First-principles data

According to DFT-PBEsol, trigonal In3GaAl2N6 (P3m1, no. 156) (+0.75% uniaxial strain along [1-100]) has a mean atomic volume of 13.1 A^3/atom.
According to DFT (r2SCAN), Ruddlesden–Popper Sr3Ti2O7 has a cell length a of 3.902 Å, a c-axis length of 20.34 Å, a density of 5.045 g/cm³ and an average nearest-neighbor distance of 2.111 Å. Measurements on it find a = 3.9, c = 20.38 Å (Sr3Ti2O7 type).
According to SevenNet-l3i5 (machine-learned potential), tetragonal Ba2ZrSnO6 (P4/mmm, no. 123) (remark: without LO-TO splitting) has a highest phonon wavenumber at q = 0 (without LO–TO splitting) of 725 cm-1.
At the DFT-PBEsol level, trigonal LiNbS2 (P3m1, no. 156) shows a mean density of states in a window of roughly ±0.4 eV centred on EF of 0.335 states/eV per atom and a total-energy difference E − E(ordered P63/mmc) of 222.1 meV per atom.
At the MACE-MPA-0 (machine-learned potential) level, orthorhombic SbTaSe4 (Cmmm, no. 65) shows a minimum optical phonon frequency ω_min at the Γ point (imaginary modes negative) of -74.50 cm-1.
According to rev-vdW-DF2, a free-standing 2D crystal of Nb2Se3Te (+1% biaxial strain in its plane) has a mean density of states in a window of roughly ±0.2 eV centred on EF of 0.869 states/eV per atom.
According to MACE-MPA-0 (machine-learned potential), Cd2AsCl (P3m1) (remark: doubtful: it relaxed to a cell whose proportions differ from the given one's by over 8%; without LO-TO splitting) has a highest phonon wavenumber at q = 0 (without LO–TO splitting) of 206 cm-1.
According to DFT (LDA), cubic diamond (carbon) has a Hill-averaged Poisson ratio of 0.082, a Vickers hardness HV from an empirical formula of 81.51 GPa, a vL (polycrystal) of 18.14 km s⁻¹, a polycrystalline transverse sound velocity of 12.24 km s⁻¹ and a θD^el of 2248 K. Measurements on it find a Poisson's ratio of 0.07 (diamond, CVD), a Knoop hardness of 7000 kgf/mm² (diamond, natural), a longitudinal speed of sound of 18.6 km/s (diamond), a transverse speed of sound of 12.304 km/s (cubic, 0 K) and a Debye temperature of 1860 K (diamond, 3-layer polytype, calorimetric, fitted where Cm = half of 3R).
At the rSCAN level, Si2GeSn (Cm) shows a mean density of states in a window of roughly ±0.4 eV centred on EF of 0.096 states/eV per atom.
According to DFT-PBEsol, Ni2CuSn (R3m) (+1% biaxial strain in the (0001) plane) has a cell length a of 4.203 Å, a c-axis length of 20.43 Å, a density of 9.555 g/cm³, an average nearest-neighbor distance of 2.544 Å, a smallest first-neighbour distance of nickel of 2.528 Å and a maximum distance from Ni to its first-shell neighbors of 2.954 Å.
According to SevenNet-0 (machine-learned potential), tetragonal Be4CdS5 (I-4m2, no. 119) has a B0 of 80 GPa.
At the DFT (r2SCAN) level, orthorhombic W2SSe3 (Pmn21, no. 31) (-1.5% biaxial strain in the (001) plane) shows a directionally averaged hole effective mass (harmonic mean) of 0.833 m₀.
At the DFT (r2SCAN) level, bcc tantalum shows a single-crystal elastic constant C44 of 82.09 GPa, a Hill-averaged Poisson ratio of 0.342, a vL (polycrystal) of 4.259 km s⁻¹, a polycrystalline transverse sound velocity of 2.087 km s⁻¹ and a θD^el of 265.5 K. Experiment gives it a C44 of 82.5 GPa (single crystal), a Poisson's ratio of 0.35 (annealed), a longitudinal speed of sound of 4100 m/s (bcc), a transverse speed of sound of 2036 m/s (293 K) and a Debye temperature of 230 K (calorimetric, low temperature).
According to PBE+D3(BJ), orthorhombic AgAlOSe (Pmm2, no. 25) (at 1 GPa) has a maximum distance from Ag to its first-shell neighbors of 2.893 Å and a dilatation ΔV/V of -4.169 %.
At the vdW-DF-C09 level, hexagonal lanthanum oxide (P-3m1, no. 164) (at 3 GPa) shows a mean atomic volume of 15.6 A^3/atom. Experimentally, La2O3 (Ia-3) at ambient pressure has a volume of 18.62 Å³/atom (diffraction).
According to CHGNet 0.3.0 (machine-learned potential), orthorhombic Ge3Si5 (Amm2, no. 38) (+4.5% biaxial strain in the (001) plane, other dimensions held) (remark: without LO-TO splitting) has a highest phonon wavenumber at q = 0 (without LO–TO splitting) of 315 cm-1.
At the GFN1-xTB (tight binding) level, h-boron nitride (P63/mmc, no. 194) (+1.6% uniaxial strain along [11-20], other dimensions held) shows a minimum optical phonon frequency ω_min at the Γ point (imaginary modes negative) of 18.53 cm-1.
At the DFT (r2SCAN) level, zinc-blende BP (F-43m) shows a cell length a of 4.537 Å, a density of 2.973 g/cm³ and an average nearest-neighbor distance of 1.964 Å. Measurements on it find a = 4.537 Å (zinc blende) and a density of 2.9 g/cm³.
At the DFT-PBEsol level, monoclinic MgV2O6 (magnesium metavanadate) (C2/m, no. 12) shows an ε(0) of 11.5.
At the r2SCAN+D3(BJ) level, zinc blende aluminum phosphide (-3% uniaxial strain along [110]) shows a strain energy Es of 8.177 meV per atom and a uniaxial normal stress (compression negative) of -4.356 GPa.
At the RPBE level, tetragonal Ca2TiMnO6 (P4/mmm, no. 123) (remark: not the ground state) shows a formation energy from the elements of -2.62 eV per atom.
At the DFT-PBE level, orthorhombic Pt2GeSi (Pmc21, no. 26) (+2% biaxial strain in the (001) plane) shows a maximum distance from Pt to its first-shell neighbors of 3.046 Å and a strain perpendicular to the (001) plane of -1.931 %.
At the DFT-PBEsol level, tetragonal Ca2Sb (I4/mmm, no. 139) shows a formation energy from the elements of -0.91 eV per atom.
At the DFT (r2SCAN) level, cubic Pd (palladium) (Fd-3m, no. 227) shows a mean density of states in a window of roughly ±0.2 eV centred on EF of 1.300 states/eV per atom, a shear modulus (VRH average) of 53.69 GPa, an E_VRH of 145.2 GPa, a single-crystal elastic constant C11 of 213.7 GPa, a single-crystal elastic constant C12 of 139.2 GPa and a single-crystal elastic constant C44 of 68.61 GPa. As measured, Pd (Fm-3m) has a shear modulus of 43 GPa (polycrystal) and a Young's modulus of 117 GPa (cold worked).